According to rSCAN, an ultrathin sheet of 3R-S2W (3-layer slab) (remark: doubtful) has an ionisation energy of 5.25 eV. In the lab, S2W (R3m) shows an ionisation energy of 5.74 eV (film, 1 layer).

At the HSE06 level, an ultrathin sheet of PtS4Sn shows an ionisation energy of 6.77 eV.

According to PBEsol, ilmenite-type MgO3Ti (11-20) (film 7.6 angstroms in thickness) has an ionisation energy of 6.67 eV.

At the PBEsol+D3(BJ) level, the (10-10) surface of wurtzite AlN in P63mc (8.1 Å film) shows an ionisation energy of 5.68 eV. Experimentally, AlN (P63mc) has an ionisation energy of 9.5 eV (air-exposed epitaxial film, unchanged after sputter and anneal, synchrotron ARUPS).

According to rev-vdW-DF2, an ultrathin sheet of O2W in P6_3/mmc, #194 (2-layer slab) has an ionisation energy of 6.49 eV.

According to PBE+D3(BJ), the (11-20) surface of MgCdSe2 in R3m (8.6 Å film) has an ionisation energy of 6.02 eV.

At the MS2 level, MgTe (10-10) in P6_422, #181 (film 14.2 angstroms in thickness) shows an ionisation energy of 5.91 eV.

According to LDA, AlAs2Ga3P2 (11-20) in R3m, #160 (film 5.9 angstroms in thickness) has an ionisation energy of 5.38 eV.

According to HSE06, Al3N4Y (11-20) in P3m1, #156 (film 8.2 angstroms in thickness) has an ionisation energy of 5.20 eV.

According to LDA, the (110) surface of diamond cubic Si in Fd-3m (11.5 Å film, hydrogen-capped) has an ionisation energy of 4.80 eV.

At the PBE level, ordered Sn0.5Ge0.5 (10-10) in P-3m1, #164 (3.7 Å slab, dangling bonds saturated with H) shows an ionisation energy of 4.65 eV.

At the PBEsol level, the (110) surface of LiI in Fm-3m (10.5 Å film) shows an ionisation energy of 5.68 eV. In experiments on LiI (Fm-3m), the ionisation energy is 7.3 eV (photoemission threshold).

According to PBE+D3(BJ), an ultrathin sheet of Bi2S3Sb2Te3 in C2/m, #12 (2-layer slab) has an ionisation energy of 5.24 eV.

At the rVV10 level, an ultrathin sheet of CdI2-type HfSe2 (4-layer slab) shows an ionisation energy of 5.67 eV.

At the LDA level, a sheet of GeS2 in P42/nmc (2 layers) shows an ionisation energy of 5.41 eV.

According to PBEsol, wurtzite CdTe (10-10) in P6_3mc, #186 (film 16.2 angstroms in thickness) has an ionisation energy of 5.34 eV. As measured, CdTe (F-43m) has an ionisation energy of 5.8 eV.

At the PBE level, HgTe (110) in F-43m, #216 (film 6.9 angstroms in thickness) shows an ionisation energy of 4.76 eV. In the lab, HgTe (F-43m) shows an ionisation energy of 5.5 eV (photoelectric threshold).

At the HSE06@PBE level, wurtzite CdSe (10-10) in P6_3mc, #186 (film 7.6 angstroms in thickness) shows an ionisation energy of 6.29 eV. Experiment gives CdSe (wurtzite, P63mc) an ionisation energy of 6.62 eV (photothreshold).

At the PBEsol level, the (11-20) surface of Sn2STe in R-3m (4.3 Å film) shows an ionisation energy of 4.79 eV.

At the PBEsol level, As2OSi2 (010) in Cmc2_1, #36 (film 6.3 angstroms in thickness) shows an ionisation energy of 5.11 eV.

At the PBE+D3(BJ) level, CGe3 (11-20) in P-6m2, #187 (film 9.1 angstroms in thickness) shows an ionisation energy of 4.46 eV.

According to HSE06, the (110) surface of zinc-blende GaSb in F-43m (8.6 Å film) has an ionisation energy of 4.90 eV. In the lab, it shows an ionisation energy of 4.76 eV (single crystal, (110) face, photoelectric threshold).

At the WC level, a (10-10) slab of MgO (t ≈ 12 Å, outermost Mg atoms replaced with Zn) shows an ionisation energy of 5.79 eV.

At the LDA level, CdMgSSe (11-20) in R3m, #160 (film 4.2 angstroms in thickness) shows an ionisation energy of 6.36 eV.